Calculated properties

Crystal	Symmetry	System	Theory	Remark	Result	expt.
CrTaO4	#65	(001)-plane biaxial strain: -3%, cell clamped out of plane	DFT (PBE)	-	net spin moment 0.50 μB per atom	-
Al6Sb5Bi	#115	-	PET-OMAD-S (machine-learned potential)	-	average volume per atom 29.6 A^3/atom	-
PbGeSi14	P-42m	-	AM05	-	ΔE_f 0.09 eV per atom	-
CoRh2O4	Fd-3m	-2.25% biaxial strain in the (001) plane	DFT (PBE)	-	ρ 7.102 g/cc; mean nearest-neighbour distance 1.988 Å; shortest Co–neighbor distance in the first coordination shell 1.961 Å; longest Co bond length in the first coordination shell 1.961 Å; strain perpendicular to the (001) plane 2.498 %	-
WTiO4	#65	-	DFT-LDA	doubtful: it includes the strain energy of another functional's geometry	ΔE_f -2.86 eV per atom	-
cubic CaSnO3	-	-	PET-MAD-S 1.6 (machine-learned potential)	-	average volume per atom 13.0 A^3/atom	volume 12.28 Å³/atom (diffraction)
VMoSeTe3	#164	in the unit cell of WMoSeTe3	RPBE	-	net spin moment 0.16 μB per atom	-
CuI	P3m1	-1% biaxial strain in the (0001) plane	r2SCAN+D3(BJ)	-	m_h* (harmonic average over directions) 0.703 m_0; energy difference ΔE with respect to the unstrained lattice 1.725 meV per atom; avg. in-plane stress (+ = tension) -0.928 GPa	unstrained CuI (γ, F-43m): hole mass 1.4 m_e